Calculated properties

crystal & symmetry & system & experiment & method & remark & result \\
\hline
Au$_2$CsGe$_8$Rb$_5$ & Pmm2 & - & - & MACE-MPA-0 (machine-learned potential) & - & average volume per atom 35 A^3/atom \\
HgMgTe$_3$Zn (100) surface & Imm2 & t$_{film}$ = 11.2 Å & - & DFT-PBEsol & - & γ$_{surf}$ 0.3 J m-2 \\
AlB2-type hafnium diboride & - & substitutional Se on the B site, site fraction 1/16 & - & revPBE & - & density of states within about 0.4 eV of the Fermi energy 0.244 states/eV per atom \\
AlGaN$_3$Sc (11$\bar{2}$0) surface & P3m1 & t$_{film}$ = 8.1 Å & - & DFT-PBEsol & - & valence band maximum below the vacuum level 4.6 eV \\
ferruccite (sodium tetrafluoroborate) & - & (001) facet, t$_{film}$ = 6.9 Å & - & DFT-r2SCAN & - & conduction band minimum below the vacuum level 0.9 eV \\
WMo2S4Se2 & P3m1 & neutral Mo vacancy (next to 6 S), 36-atom cell, from the pure elements & - & DFT (LDA) & doubtful: it includes the strain energy of another functional's geometry & formation energy 7.0 eV \\
CSi$_5$ (100) surface & I$\bar{4}$m2 & film thickness: 7.1 Å, termination: H & - & DFT (LDA) & - & valence band maximum below the vacuum level 4.1 eV \\
WC-type niobium nitride (11$\bar{2}$0) surface & - & t$_{film}$ = 7.3 Å & - & DFT-PBEsol & - & γ$_{surf}$ 3.2 J m-2 \\
Ge$_2$HfO$_8$Zr & I$\bar{4}$ & substitutional Nb on the Ge site (site 1 of 2), site fraction 1/4 & - & DFT-PBEsol & - & computed largest spacing between adjacent energy levels near the Fermi level 3.155 eV; computed E$_{gap}$ (HOMO-LUMO) 0.000 eV \\
Nb2WMo3 & Cmm2 & (010) surface, 4.5 Å film & - & DFT-PBE & doubtful: it includes the strain energy of another functional's geometry & γ$_{surf}$ 2.6 J m-2 \\
S$_3$SeSn$_2$ & Cm & 2D slab, layer count 3 & - & PBE+D3 & doubtful & directional harmonic mean hole mass ⟨1/m$_h$*⟩⁻¹ 0.462 m₀ \\
LaO$_8$ScTa$_2$ & I$\bar{4}$ & - & - & DFT-r2SCAN & - & average electron effective mass 3.08 m₀ \\
As$_2$MgO$_6$ (100) surface & P4$_2$/mnm & t$_{film}$ = 8.9 Å & - & DFT-PBEsol & - & nearest-neighbor distance averaged over all atoms 1.822 Å; separation of the film's two opposite outermost atomic planes 8.868 Å; shortest interatomic distance 1.684 Å \\
cadmium sulfide (CdS) & P6$_3$/mmc & (11$\bar{2}$0) facet, t$_{film}$ = 11.5 Å & - & DFT-PBE & - & γ$_{surf}$ 0.3 J m-2 \\
orthorhombic platinum silicide (010) surface & - & t$_{film}$ = 7.2 Å & - & DFT-r2SCAN & doubtful: it includes the strain energy of another functional's geometry & γ$_{surf}$ 1.6 J m-2 \\
K2Au3 & - & (100) film, about 7 Å thick, with Ag for the outermost Au & - & DFT (LDA) & doubtful & density of states within about 0.2 eV of the Fermi energy 0.297 states/eV per atom \\
lanthanum lutetium oxide (LaLuO$_3$) & P3m1 & (11$\bar{2}$0) facet, t$_{film}$ = 3.8 Å & - & DFT-PBE & - & γ$_{surf}$ 0.9 J m-2 \\
HfNbN2 & P-6m2 & W substituting for Nb, 25% W & - & DFT-r2SCAN & - & density of states within about 0.4 eV of the Fermi energy 0.355 states/eV per atom \\
N$_3$Nb$_2$Ta (010) surface & Amm2 & t$_{film}$ = 7.3 Å & - & DFT-PBEsol & - & work function 4.2 eV \\
AlAsGaN & P3m1 & neutral vacant N site (next to 4 Al), 32-atom simulation cell & - & SCAN & - & density of states within about 0.4 eV of the Fermi energy 0.163 states/eV per atom \\
Ge$_2$SbScTe$_5$ & P3m1 & substitutional Al on the Ge site (site 2 of 2), site fraction 1/8 & - & MACE-MPA-0 (machine-learned potential) & doubtful: it includes the strain energy of another functional's geometry & substitution energy E$_{sub}$ -0.2 eV \\
boron nitride (BN) & - & 2D slab & - & DFT-r2SCAN & - & average in-plane Young's modulus Y$_{2D}$ 289.9 N/m \\
BaH$_3$NO$_6$Sr & P$\bar{6}$ & - & - & MACE-MPA-0 (machine-learned potential) & - & maximum zone-centre vibrational frequency of the computational cell 3651 cm^-1 \\
AlIn$_5$N$_6$ & P31m & - & - & MACE-MPA-0+D3(BJ) (machine-learned potential) & - & average volume per atom 15 A^3/atom \\
Ge$_4$S$_2$SeTe & Pm & - & - & rVV10 & - & unit-cell parameter a 4.590 Å; unit cell dimension b 3.923 Å; length of lattice vector c 11.12 Å \\
rock-salt calcium oxide & Fm$\bar{3}$m & - & volume 13.91 Å³/atom (diffraction) & PET-MAD-S 1.6 (machine-learned potential) & - & average volume per atom 14 A^3/atom \\
ZrB12 & Fm-3m & - & - & DFT-r2SCAN & - & density of states within about 0.4 eV of the Fermi energy 0.094 states/eV per atom \\
diamond (carbon) & - & substitutional Si, site fraction 1/54 & undoped C (diamond, Fd-3m): band gap 5.5 eV (bulk) & DFT-PBEsol & - & computed largest spacing between adjacent energy levels near the Fermi level 3.682 eV; computed E$_{gap}$ (HOMO-LUMO) 3.682 eV \\
1T-HfSe2 & P-3m1 & sheet, 1 layer & - & GLLB-SC & - & directional harmonic mean hole mass ⟨1/m$_h$*⟩⁻¹ 0.211 m₀ \\
WMoS2Se2 & P-6m2 & - & - & rev-vdW-DF2 & - & bulk modulus 55 GPa \\
O$_4$TiZr & P$\bar{4}$2$_1$m & - & - & PET-OMat-S (machine-learned potential) & - & average volume per atom 12 A^3/atom \\
Pb$_2$Rh (101) surface & I4/mcm & t$_{film}$ = 8.9 Å & - & DFT-PBE & - & work function 4.0 eV \\